First-principles data

Calculations on h-MgO [P63/mmc] with GGA-PBEsol yield an energy relative to the rocksalt structure of 66.44 meV/atom. Experiment gives CuAl2 (I4/mcm) a formation enthalpy of -9.75 kcal/mol (298 K). Calculations on fluorite-type copper dialuminide [Fm-3m] with GGA-PBEsol yield an energy of formation of -0.18 eV per atom. With rev-vdW-DF2, we obtain for IIn2P [P-6m2] an energy of formation of -0.14 eV per atom. With WC, we obtain for ordered CdSe0.5Te0.5 [P3m1] a volume of 31.3 Å³ per atom. With GFN1-xTB (tight binding), we obtain for SSeW [Cm] (under biaxial strain of +1.6% in the (100) plane) a volume of 18.4 Å³ per atom. With GGA-PBEsol, we obtain for Hf4VC5 [R-3m] a volume of 11.5 Å³ per atom. Calculations on AsBInSb [Pm] with PET-MAD-S 1.6 (machine-learned potential) yield an energy of formation of 0.22 eV per atom. With GGA-PBEsol, we obtain for ScMn5Sn2C2 [I4/mmm] a net moment of 1.37 μB per atom. Calculations on ordered Ga0.375Al0.625As [P3m1] (under biaxial strain of +2.4% in the (11-20) plane, other dimensions fixed) with GFN1-xTB (tight binding) yield an energy relative to the unstrained cell of 11.29 meV/atom and a mean in-plane stress, positive in tension of 3.132 GPa. With GGA-PBEsol, we obtain for AlBN2 [P3m1] (under biaxial strain of +2% in the (0001) plane, other dimensions fixed) (remark: without LO-TO splitting) a top optical phonon of 1002 cm⁻¹. Measurements on BaO6SrTi2 (alloy, Pm-3m) find a band gap of 3.46 eV (film, optical absorption edge). With rev-vdW-DF2, we obtain for BaO6SrTi2 [P4/mmm] (under biaxial strain of +2% in the (001) plane) a calculated band gap of 1.68 eV. Experiment gives Mo3P (I-42m) a volume of 14.46 Å³/atom (173 K, diffraction). Calculations on trimolybdenum phosphide [I-42m] with r2SCAN meta-GGA yield a volume of 14.5 Å³ per atom. With Stillinger-Weber (force field), we obtain for an atomically thin sheet of ordered MoS0.5Se1.5 (in-plane uniaxial ε = -1%, ⊥ shortest lattice translation) an energy relative to the unstrained cell of 0.971 meV/atom and a uniaxial stress, positive in tension of -1.010 N/m. Calculations on half-Heusler GeHfPt with AM05 yield a volume of 19.0 Å³ per atom. With rigid-ion Morse (force field), we obtain for TiSiO4 [C2] (+1% biaxial strain in the (001) plane) a volume of 20.3 Å³ per atom. Experimentally, Fe (Im-3m) has a saturation moment per atom of 2.2 μB (bulk). Calculations on bcc iron [Im-3m] with GGA-PBE yield a net moment of 2.25 μB per atom. With SevenNet-l3i5 (machine-learned potential), we obtain for Ni3RuSi8 [P4/mmm] a lowest optical phonon at the zone centre (negative if imaginary) of 81.49 cm⁻¹. Calculations on δ-titanium nitride (uniaxial strain ε = +1.6% along [001]) with GFN1-xTB (tight binding) yield an energy relative to the unstrained cell of 2.123 meV/atom and a uniaxial stress, positive in tension of 4.062 GPa. Calculations on cubic BaFeO3 [Pm-3m] with GGA-PBE yield a density of states within about 0.2 eV of the Fermi level of 0.222 states/eV per atom, a spin polarisation near the Fermi level of -4.50 % and a largest spin moment on one atom of 3.017 μB. With GGA-PBE, we obtain for Ta2Zr [I4/mmm] (uniaxial strain ε = -3% along [001]) a volume of 19.6 Å³ per atom. With GGA-PBEsol, we obtain for AgN4Sc2Si [P-6m2] (in the unit cell of Sc2AgGeN4) (remark: doubtful) a density of states within about 0.2 eV of the Fermi level of 0.171 states/eV per atom. Calculations on BaO4Sn3 [Cm] with GW (G0W0@PBEsol) yield a calculated smallest direct gap of 1.245 eV. Calculations on CO4Si [F-43m] with GGA-PBEsol yield a volume of 13.4 Å³ per atom. With DFT-LDA, we obtain for C15b Cu4MgSn (remark: doubtful) a density of states within about 0.2 eV of the Fermi level of 0.148 states/eV per atom. With DFT-LDA, we obtain for hafnium trialuminide [Pm-3m] (in the unit cell of HfRh3) (remark: doubtful) a mean Fermi velocity of 8.029 10⁵ m/s. When unstrained Si (Fd-3m) is measured, the volume is 20.02 Å³/atom (298 K, diffraction). Calculations on hexagonal diamond silicon [P63/mmc] (uniaxial strain ε = -1% along [1-100]) with PET-OMat-S (machine-learned potential) yield a volume of 20.3 Å³ per atom. Calculations on CHf6N3 [Pm] with GGA-PBEsol yield an energy of formation of -1.46 eV per atom. Calculations on HfO6Sc2Sr [Imm2] (under biaxial strain of +1.5% in the (001) plane) with MACE-MPA-0+D3(BJ) (machine-learned potential) yield an energy relative to the unstrained cell of 3.647 meV/atom and a mean in-plane stress, positive in tension of 2.984 GPa. With DFT-LDA, we obtain for an atomically thin sheet of cerium tritelluride (+1% in-plane biaxial strain) (remark: doubtful) a net moment of 0.17 μB per atom. With GGA-PBE, we obtain for Co6Ge3NbSi3 [P6mm] (remark: doubtful: it includes the strain energy of another functional's geometry) an energy of formation of -0.33 eV per atom. Calculations on Au2HgSn [P-6m2] with MACE-MPA-0 (machine-learned potential) yield a bulk modulus of 65 GPa. Calculations on CdHgSe2 [P-4m2] with r2SCAN meta-GGA yield an elastic Debye temperature of 159.7 K.